DFT results

Within QSGW, NaGe3P3 (Pmc21) (on the r2SCAN structure) is found to have a calculated band gap of 2.27 eV. When it is measured, the optical gap is 2.06 eV (at an unstated temperature, by diffuse reflectance).

Within HSE06+D3, Fe1 Mo2 O8 Rb1 (No. 164) (remark: D3 may have made this false) is found to have a calculated band gap of 3.94 eV.

Within HSE06+D3, zinc-blende AlAs is found to have a calculated band gap of 2.04 eV. Experiment gives it a band gap of 2.17 eV (298 K).

F1 O5 Pb1 Se1 V1 (No. 61) was studied in PBE0, where its calculated band gap equals 5.03 eV. When F1 O5 Pb1 Se1 V1 (orthorhombic) is measured, the band gap is 2.69 eV.